DFT results

Crystal	Symmetry	System	Method	Mean atomic volume [Å³ per atom]	experiment
AgAlTe2	I-42d	-	DFT-PBEsol	30	volume 29.31 Å³/atom (diffraction)
intermetallic Ta3W2Mo3	Immm, #71	-	DFT-PBEsol	16	-
CS2	Pnma, #62	-	r2SCAN+D3(BJ)	26	-
intermetallic TaW2Pt	Fm-3m, #225	-	BEEF-vdW	17	-
sodium gold cobalt oxide (Na2AuCoO4)	Pm, #6	+2% biaxial strain in the (100) plane	CHGNet 0.3.0 (machine-learned potential)	15	-
C6H6BrN	P21/m, #11	-	HSE06+D3(BJ)	11	volume 11.43 Å³/atom (120 K, diffraction)
WMo2S2Se2Te2	P3m1, #156	P3m1 order with 4% unlike pairs	rVV10	22	-
Co3AgAl4	P4/mmm	-	DFT-PBEsol	12	-
Ga6AlPSb6	Imm2, #44	-	DFT-HSE06	28	-
cesium sodium bismuth selenide (CsNa2BiSe4)	I-42m, #121	-	PET-OMat-S (machine-learned potential)	36	-
intermetallic CaMgAg2Au3	C2, #5	-	DFT-HSE06	20	-
intermetallic NbRu5CoAl5	I-4m2, #119	at 12 GPa	DFT-PBEsol	13	-
intermetallic SrMg2Ag2	I4/mmm, #139	-	HISS	26	-
intermetallic YPdSn2	P4/nmm, #129	-	PET-OMat-S (machine-learned potential)	23	-
1T-VS2	-	-1% biaxial strain in the (10-10) plane	r2SCAN+D3(BJ)	17	-
Sn2BiScSe2S3	Cm, #8	-	DFT-HSE06	27	-